Simulation summary

Task: estimate the DD-RSH-CAM result for B1 YN (-0.75% uniaxial strain parallel to [001]).
Answer: calculated band gap 1.07 eV
In experiments on unstrained YN (Fm-3m), the band gap is 1.5 eV.

Task: estimate the optPBE-vdW result for cubic VPt7 (space group Fm-3m, no. 225) (at 4 gigapascals).
Answer: calculated band gap 0.00 eV

Q: What does DFT-HSE06 give for V2O5 (space group Pbam)?
A: The calculated band gap is 2.50 eV.
Measurements on V2O5 (orthorhombic alpha-V2O5, Pmmn) find an optical gap of 2.47 eV (powder, UV-Vis absorption).

Q: What does HSE12s give for epsilon-InSe (space group P-6m2) (+3.6% uniaxial strain along [11-20])?
A: The calculated band gap is 0.98 eV.
As measured, unstrained InSe (P-6m2) has a band gap of 1.31 eV (4 K, near-band-edge photoluminescence peak).

Task: estimate the LC-ωPBE result for Ba2GdSbO6 double perovskite.
Answer: calculated band gap 11.22 eV
When Ba2GdSbO6 (Fm-3m) is measured, the band gap is 4.46 eV (UV-Vis reflectance).

Q: What does AK13 give for tetragonal Rb2ZnSnTe4 (space group I-42m, no. 121)?
A: The calculated band gap is 1.33 eV.

Q: What does OFR2 give for monoclinic PdTa2Te5Se (space group Cm, no. 8)?
A: The calculated band gap is 0.00 eV.

Q: What does DFT-HSE06 give for trigonal Li2MgNi3H9 (space group P-3m1, no. 164) (biaxially strained by +3% in the (0001) plane)?
A: The calculated band gap is 0.00 eV.

Q: What does r²SCAN+D3(BJ) give for triclinic C22H24S2 (space group P-1, no. 2)?
A: The calculated band gap is 2.83 eV.

Q: What does TM give for orthorhombic Ta2NbIr3Al3 (space group Amm2, no. 38)?
A: The calculated band gap is 0.00 eV.

Task: estimate the HSEsol result for cubic RuPtRhAl (space group F-43m, no. 216) (in the RuPtNiAl lattice).
Answer: calculated band gap 0.00 eV

Task: estimate the DSH result for monoclinic BaSrNb4O12 (space group P2/m, no. 10) (biaxially strained by +1.2% in the (100) plane).
Answer: calculated band gap 4.87 eV
Experimentally, unstrained Sr0.5Ba0.5Nb2O6 (tetragonal tungsten bronze, P4bm) has a band gap of 3.26 eV (ceramic, spectroscopic ellipsometry).